First-principles data

- film of fcc Pt (111) on hexagonal Sc5Ge3 (10-10), lattice match 3: r2SCAN+rVV10 work per unit area to separate the interface into two free surfaces 4.76 J/m2, shortest interatomic distance across the interface 2.46 Å, work function difference (film minus the substrate) 2.68 eV
- film of cubic TiN (100) on pyrite-type RuTe2 (100): r2SCAN+rVV10 (remark: this method failed a lab check: work of separation) work per unit area to separate the interface into two free surfaces 0.770 J/m2
- FeSi-type ruthenium monosilicide: evGW0 computed electronic band gap 0.5 eV [measured: band gap 0.31 eV (activated resistivity)]
- Cmcm ZrSi2(021) on R-3 ZnPtF6(12-32), fit 2: r2SCAN+rVV10 (remark: this method failed a lab check: work of separation) work per unit area to separate the interface into two free surfaces 3.33 J/m2
- Mg contact to BP (110): r2SCAN interfacial energy 0.963 J/m2
- 2D heterostructure GaS/TiNBr: r2SCAN+rVV10 with HSE06 band edges barrier height for electrons going from the bottom layer to the top layer 1.84 eV
- R-3m Bi(01-12) on P-3m1 Ba5Nb4O15(0001): r2SCAN+rVV10 shortest interatomic distance across the interface 3.42 Å, interface dipole barrier 0.821 eV
- film of CsCl-type TmTl (110) on orthorhombic GeS (001): r2SCAN+rVV10 (remark: this method failed a lab check: work of separation) work per unit area to separate the interface into two free surfaces 1.42 J/m2
- interface of GaAs with Al0.375Ga0.625As0.25P0.75, (001) orientation, at the in-plane lattice constant of GaAs: HSE06 + SOC barrier height for electrons going from the first layer to the second layer 0.0571 eV, barrier height for holes going from the first layer to the second layer 0.428 eV, computed band gap E_g of the first layer 1.30 eV, computed band gap E_g of the second layer 1.79 eV
- GaN–a-AlLuO3 interface: r2SCAN (remark: a learned potential made the glass) insulator density 6.54 g/cm^3, ε_inf (insulator) 3.22
- film of rhombohedral ZnPdF6 (01-12) on rhombohedral CdCN2 (01-12): r2SCAN+rVV10 work per unit area to separate the interface into two free surfaces 0.658 J/m2, shortest interatomic distance across the interface 2.26 Å, interface dipole barrier 2.34 eV
- fcc Pt (111) deposited on tetragonal GeO2 (100): r2SCAN+rVV10 with HSE06 band edges (remark: this method failed a lab check: a barrier's change between two metals on one substrate) n-type Schottky barrier 0.621 eV, p-type Schottky barrier 3.13 eV
- Ibam Ba2ZnSb2(110) on R-3m RbSmO2(10-14): r2SCAN+rVV10 with HSE06 band edges (remark: 4f levels left out) barrier height for holes going from the film to the substrate 2.79 eV, barrier height for electrons going from the substrate to the film -1.48 eV
- film of zircon-type TaBO4 (100) on hexagonal MoS2 (0001): r2SCAN+rVV10 work per unit area to separate the interface into two free surfaces 0.444 J/m2, shortest interatomic distance across the interface 2.84 Å, interface dipole barrier 0.249 eV
- Sn-terminated CaSnO3 (010) covered by Bi (0001): r2SCAN+rVV10 (remark: this method failed a lab check: a work of adhesion's change between two substrates) reversible work per unit area to separate the interface into two free surfaces 0.590 J/m2, interfacial work of adhesion (bounded above by 2γ of the metal) 0.586 J/m2, wetting angle 28.0 degrees
- film of X1-La2SiO5 (100) on trigonal MgI2 (0001): r2SCAN+rVV10 work per unit area to separate the interface into two free surfaces 0.295 J/m2, shortest interatomic distance across the interface 3.34 Å, interface dipole barrier 0.0956 eV